Task: estimate the BLYP result for K3Cr2P3S12 (P21/c) (remark: it relaxed far from the starting structure).
Answer: Cr spin moment 2.67 μ_B

As measured, CrCuO2 (R-3m) has an ordered moment of 2.8 μB (single crystal, for Cr, 5 K, neutron diffraction).
Q: What does HSEsol give for delafossite CrCuO2?
A: The Cr spin moment is 2.43 μ_B.

Task: estimate the BLYP result for Cr3Ir (Pm-3n).
Answer: Cr spin moment 1.25 μ_B

In the lab, B2Cr (P6/mmm) shows an ordered moment of 0.5 μB (hexagonal C32 (AlB2-type), single crystal, for Cr, neutron scattering).
Q: What does MS2 give for AlB2-type B2Cr?
A: The Cr spin moment is 1.52 μ_B.

Q: What does HSEsol give for Cr5Ge3 (I4/mcm, #140)?
A: The Cr spin moment is 3.46 μ_B.

Q: What does PBE0 give for C15 Cr2Zr (Fd-3m, #227)?
A: The Cr spin moment is 3.42 μ_B.

In experiments on MgCr2O4 (I41/amd), the ordered moment is 1.94 μB (for Cr, neutron diffraction).
Q: What does DFT (PBEsol) give for MgCr2O4 (Cmcm)?
A: The Cr spin moment is 2.20 μ_B.

When Cr2Se4Zn (Fd-3m) is measured, the ordered moment is 3 μB (for Cr, 4.2 K).
Task: estimate the B3LYP result for spinel Cr2Se4Zn.
Answer: Cr spin moment 2.99 μ_B

As measured, CrF3 (R-3c) has an ordered moment of 3 μB (for Cr, 4.2 K).
Task: estimate the DFT-LDA result for CrF3 (R-3c, #167).
Answer: Cr spin moment 2.22 μ_B

Task: estimate the HSE06+D3 result for tetragonal Cr5Si3.
Answer: Cr spin moment 3.09 μ_B and Si spin moment 0.02 μ_B

Q: What does HSE06 hybrid DFT give for CrP4 (C2/c)?
A: The Cr spin moment is 1.81 μ_B.

Q: What does r2SCAN0 give for YCrO4 (I41/amd)?
A: The Cr spin moment is 0.79 μ_B.

Q: What does SCAN give for cubic spinel CdCr2O4?
A: The Cr spin moment is 2.41 μ_B.

In experiments on CrNaO6Si2 (C2/c), the ordered moment is 2.3 μB (for Cr).
Q: What does AM05 give for kosmochlor (CrNaO6Si2)?
A: The Cr spin moment is 2.35 μ_B.